DFT results

formula & symmetry & system & experiment & method & remark & result \\
\hline
palladium monosilicide (PdSi) & - & (100)-oriented film, ca. 11 Å thick, outermost silicon exchanged for aluminum & - & DFT (PBE) & - & work function Φ 4.23 eV \\
AlInGa2Zn2O8 & C2/m & - & - & MACE-MPA-0+D3(BJ) (machine-learned potential) & - & volume per atom 11.0 A^3/atom \\
t-selenium & - & neutral N interstitial defect (Nᵢ), 27 atoms/cell & undoped Se (hexagonal, P3121): band gap = 1.74 eV (300 K) & PBE+D3(BJ) & - & calculated energy gap between occupied and unoccupied states 0.000 eV; calculated widest gap in the density of states around E_F 0.311 eV \\
sodium thallide (NaTl) & - & (110)-oriented film, ca. 8 Å thick, outermost sodium exchanged for lead & - & DFT (PBE) & doubtful & DOS near E_F (about ±0.2 eV) 0.486 states/eV per atom \\
Ga₂AlInO₆ & Cm & neutral O vacancy (V_O) (site 2 of 6), 30 atoms/cell & - & HSE06@PBE & - & calculated widest gap in the density of states around E_F 3.396 eV; calculated energy gap between occupied and unoccupied states 3.396 eV \\
Zn₂CaP₂ & P-3m1 & - & volume = 19.31 Å³/atom (diffraction) & DFT (PBEsol) & - & volume per atom 18.5 A^3/atom \\
NiCu2 & Fm-3m & (111) surface, 12.7 Å film & - & vdW-DF-cx & - & calculated VBM–CBM gap 0.00 eV \\
GeSc₂Te₄ & - & two-dimensional crystal & - & DFT (PBEsol) & - & ionization potential (IP) 5.29 eV \\
Ga₂AgNaBr₈ & Amm2 & - & - & DFT (LDA) & doubtful: the cell isn't fully relaxed & conduction-band effective mass 0.41 m_0 \\
Sn₂CuAu(11-20) & P-3m1 & thickness t = 4.2 Å & - & DFT (PBEsol) & - & work function Φ 4.55 eV \\
ZnLi₂SiGeO₆ & P2 & - & - & DFT (PBE) & - & enthalpy of formation -2.07 eV atom⁻¹ \\
CdMgSTe(11-20) & R3m & thickness t = 6.5 Å & - & DFT (r2SCAN) & - & calculated VBM–CBM gap 2.40 eV \\
Co₂FeVN & Pmmm & - & - & revPBE & - & DOS near E_F (about ±0.4 eV) 1.060 states/eV per atom; spin polarisation near the Fermi level -18.82 %; largest on-site spin moment 1.791 Bohr magnetons \\
chromium gallium carbide MAX phase(10-10) & - & thickness t = 7.4 Å & - & DFT (PBEsol) & - & work function Φ 4.03 eV \\
AlCuSiSe₄ & C2 & - & - & DFT (r2SCAN) & doubtful & DOS near E_F (about ±0.4 eV) 0.247 states/eV per atom \\
ordered Ta₀.₂₅Nb₀.₇₅ & Fm-3m & Zr substituting for Ta (Zr_Ta), 1 out of 8 & - & DFT (PBE) & - & cell length a 6.634 Å; ⟨d_NN⟩ (dopant site, 8-fold coordination) 2.916 Å; relative change in volume per atom 0.619 % \\
vacancy-ordered double perovskite cesium hexachlorotungstate(IV) & - & (1 1 1) surface plane, thickness t = 6.1 Å & - & DFT (PBEsol) & doubtful: the average over energy may be far from the value at the Fermi level itself, and can even change the other way & DOS near E_F (about ±0.2 eV) 1.548 states/eV per atom \\
AlZr₃ & P6₃/mmc & - & AlZr3 (Pm-3m): density = 5.971 g/cm³ (X-ray density) & DFT (r2SCAN) & - & cell length a 6.201 Å; c 5.061 Å; calculated density 5.925 g/cm3; ⟨d_NN⟩ 3.016 Å; minimum atomic pair distance r_min 2.999 Å \\
ZnIn2Te4 & I-4 & - & band gap = 1.4 eV (roughly, a direct gap, at an unstated temperature, by optical absorption) & DFT (PBEsol) & - & calculated widest gap in the density of states around E_F 0.869 eV; calculated energy gap between occupied and unoccupied states 0.869 eV \\
cadmium metastannate (CdSnO₃) & C2/m & neutral Sn vacancy (V_Sn), 30-atom supercell, elemental reference states & - & DFT (PBE) & - & defect formation energy 9.96 eV \\
Ag3AuS2 & R32 & (0001) surface, 5.5 Å film & - & HSE06@PBE & - & calculated VBM–CBM gap 1.48 eV \\
Ga₄PAsSb₂(0 1 0) & Cm & thickness t = 4.1 Å & - & DFT (PBEsol) & - & ionization potential (IP) 5.07 eV \\
K2NaCl3 & P-3m1 & Hg substituting for Na, 1 in 4 & - & DFT (PBE) & - & substitutional energy 3.44 eV \\
GaBiS₃ & - & two-dimensional crystal & - & DFT (PBEsol) & - & highest phonon frequency at q = 0 for the cell used in the calculation 309.1 1/cm \\
ordered Sb₂S₁.₅Te₁.₅ & Cm & - & - & SevenNet-l3i5 (machine-learned potential) & - & lowest ω_opt(Γ) (< 0 if imaginary) -44.16 1/cm \\
HfGeSi₄N₈ & Pm & - & - & DFT (PBE) & - & calculated VBM–CBM gap 2.90 eV \\
2H-WTe2 & P63/mmc & sheet, 2 layers & WTe2 (1T' monolayer, Pmn21): band gap = 0.06 eV (monolayer, film, ARPES) & rev-vdW-DF2 & - & calculated VBM–CBM gap 1.06 eV \\
ordered SnSe₁.₅S₀.₅ & - & Ga substituting for Sn (Ga_Sn) (next to 6 Se) in a sheet, 1 out of 12 & - & DFT (PBE) & doubtful & total spin moment per cell 1 Bohr magnetons \\
β-tin nitride & P6₃/m & - & - & PET-OMAD-S+D3(BJ) (machine-learned potential) & - & volume per atom 16.3 A^3/atom \\
BCT-zinc oxide(1 1 0) & - & thickness t = 5.9 Å & bulk ZnO (P63mc): band gap = 3.2 eV (bulk) & HSE06@PBE & - & calculated direct gap E_g,dir 3.248 eV \\
tantalum pentoxide (Ta₂O₅) & Cmmm & (1 0 0) surface plane, thickness t = 5.8 Å & - & DFT (PBE) & - & ionization potential (IP) 6.07 eV \\
Ag & C2/m & neutral Ag vacancy (site 1 of 2), 27-atom cell & - & DFT (LDA) & - & DOS near E_F (about ±0.4 eV) 0.257 states/eV per atom \\